DFT results

With rMS-RPBEl, we obtain for the (10-11) surface of SrO (space group P63/mmc) (11.9 Å film) an ionization energy of 4.19 eV. With SCAN+rVV10, we obtain for neutral vanadium on the Ti site in VTiTaO6 (space group P42nm) (supercell size: 36 atoms) a calculated gap between the highest occupied and lowest unoccupied levels of 0.000 eV. With LDA, we obtain for the (100) surface plane of Ba2IrO4 (space group I4/mmm) (film 4.0 angstroms in thickness) a density of states N(E) averaged over approximately E_F ± 0.2 eV of 0.650 states/eV per atom. Calculations on Sn substituting for Al (next to 6 Ni) in Pt2Ni2Cu2Al9 (space group P-3m1) (1 in 27) with PBEsol yield a density of states N(E) averaged over approximately E_F ± 0.4 eV of 0.215 states/eV per atom. Calculations on GaAl5P2As4 (space group P3m1) with HSE06 yield a calculated max. energy gap near E_F of 1.984 eV and a calculated gap between the highest occupied and lowest unoccupied levels of 1.984 eV. Calculations on a sheet of PtPd2Te3Se3 (space group R3) (4 monolayers) with r2SCAN+rVV10 yield a cleavage energy of 0.71 J/m2. With r2SCAN, we obtain for W7Ag (space group Cmmm) a lattice parameter along the a axis of 3.173 Å, a lattice parameter b of 4.449 Å, a length of lattice vector c of 18.18 Å, a density of 18.04 g/cc, a mean NN distance of 2.726 Å and a shortest interatomic distance of 2.719 Å. With HSEsol, we obtain for hafnium trialuminide (space group Fmmm) a density of states N(E) averaged over approximately E_F ± 0.4 eV of 0.262 states/eV per atom. Calculations on the (110) surface of Hg2InSe (space group C2/m) (7.8 Å film) with PBEsol+D3(BJ) (remark: doubtful: it includes the strain energy of another functional's geometry) yield a surface formation energy of 0.59 J/m2. With LDA, we obtain for the (100) surface of TiGeO4 (space group I-4m2) (7.4 Å film) an ionization energy of 7.54 eV. Calculations on ordered Si2Se0.25S0.75 (space group Cm) with HSE06 (remark: doubtful: it includes the strain energy of another functional's geometry) yield an excess enthalpy over a mechanical mixture of Cmcm Si2Se and Cmcm Si2S of -0.139 meV atom⁻¹. Calculations on a neutral Sn interstitial in ZrSn3SSe7 (space group P1) (24-atom cell, from the pure elements) with r2SCAN+D3(BJ) (remark: doubtful) yield an E_f of -0.06 eV. With PBEsol, we obtain for O substituting for F (site 3 of 6) in a sheet of Nb2AgF12 (1 in 24) (remark: doubtful) a work function of 8.18 eV. With r2SCAN+rVV10, we obtain for the (10-10) surface plane of La3FeAl3Si2 (space group P-62m) (film 6.1 angstroms in thickness) a net magnetic moment μ of 0.26 μB/atom. Calculations on K2AuIBr4 (space group C2/m) with PBE0 yield a calculated energy band gap of 1.64 eV. Calculations on Zn_Si in SrAl3Si (space group I4mm) (site fraction 1/5) with optB88-vdW yield a density of states N(E) averaged over approximately E_F ± 0.4 eV of 0.325 states/eV per atom. Calculations on the (010) surface plane of In4GaTe3Se2 (space group R3m) (film 4.2 angstroms in thickness) with HSE06 (remark: doubtful: it includes the strain energy of another functional's geometry) yield a surface formation energy of 0.08 J/m2. With rev-vdW-DF2, we obtain for MoVW2Se8 (space group P2) an average volume per atom of 21.1 Å3/atom. Calculations on Sr2TaNb4CO8 (space group Fmm2) (pair in the middle configuration) with r2SCAN+SOC (remark: doubtful: it includes the strain energy of another functional's geometry) yield a pair interaction energy E_int (negative values indicate attraction) of 0.117 eV. With r2SCAN+SOC, we obtain for CaZnAsH (space group R-3m) (remark: doubtful: it includes the strain energy of another functional's geometry) a ΔE_f of -0.81 eV/atom. Calculations on the (100) surface of LaYBi (space group P4/nmm) (9.2 Å film) with r2SCAN yield a work function of 3.14 eV. Calculations on the (110) surface of Hf4Pd (space group I4/mmm) (9.0 Å film) with PBEsol yield a work function of 4.05 eV. Calculations on Au2GeO3 (space group Cc) with M05 yield a median optical transition energy E_med of 8.334 eV. With OFR2, we obtain for Mn2FeSn (space group Cmcm) a net magnetic moment μ of 1.31 μB/atom. In experiments on Mn2FeSn (alloy, P63/mmc), the saturation moment per atom is 1.045 μB (5 K, neutron powder diffraction).